{"formula": "AuInO", "sg": "Pma2", "xc": "rev-vdW-DF2", "formation energy from the elements [eV per atom]": -0.35}
{"formula": "MnMo", "sg": "Pm-3m", "xc": "LAK", "density of states within about 0.2 eV of the Fermi energy [states/eV per atom]": 0.965, "⟨v_F⟩ [10⁵ m/s]": 4.768}
{"formula": "Ni₃Pt₃FeTi", "sg": "P-4m2", "xc": "DFT-PBEsol", "theoretical energy gap [eV]": 0.00}
{"formula": "MgMn", "sg": "Pm-3m", "xc": "AM05", "remark": "not the ground state", "average volume per atom [A^3/atom]": 16.3}
{"formula": "RuHfPb₂O₆", "sg": "I4/m", "xc": "DFT-PBEsol", "density of states within about 0.2 eV of the Fermi energy [states/eV per atom]": 0.302, "spin polarization near the Fermi level [%]": -84.88, "maximum atom-resolved spin moment [μB]": 1.350}
{"formula": "Pb₂CGe", "sg": "R3m", "case": "strained +1.8% in shear between [0001] and [1-100]", "xc": "SCAN", "remark": "doubtful: it includes the strain energy of another functional's geometry", "E_strain [meV/atom]": 0.588}
{"formula": "ordered ZnS₀.₅Te₀.₅", "sg": "R3m", "xc": "DFT-PBEsol", "density [g cm⁻³]": 5.135, "mean nearest-neighbour distance [angstrom]": 2.400, "a [angstrom]": 4.047, "c-axis length [angstrom]": 19.86, "average distance from the Zn site to its 4 nearest neighbors [angstrom]": 2.485}
{"formula": "face-centered cubic Au", "xc": "SCAN", "average volume per atom [A^3/atom]": 17.4, "measured": "volume 16.96 Å³/atom (diffraction)"}
{"formula": "ReMoS₄", "case": "two-dimensional crystal", "xc": "PBEsol+SOC", "density of states within about 0.2 eV of the Fermi energy [states/eV per atom]": 0.584}
{"formula": "zinc blende CuCl", "sg": "F-43m", "xc": "DFT-PBEsol", "average volume per atom [A^3/atom]": 18.7, "measured": "volume 19.90 Å³/atom (diffraction)"}
{"formula": "4H-ZnS", "case": "+0.75% equibiaxial strain in (0001)", "xc": "PET-MAD-S 1.6 (machine-learned potential)", "average volume per atom [A^3/atom]": 19.8, "measured": "unstrained ZnS (4-layer polytype, P63mc): volume 19.81 Å³/atom (diffraction)"}
{"formula": "Cs2BaSnI6", "sg": "P4/m", "case": "-1% biaxial strain in the (001) plane", "xc": "DFT-PBEsol", "average volume per atom [A^3/atom]": 49.0}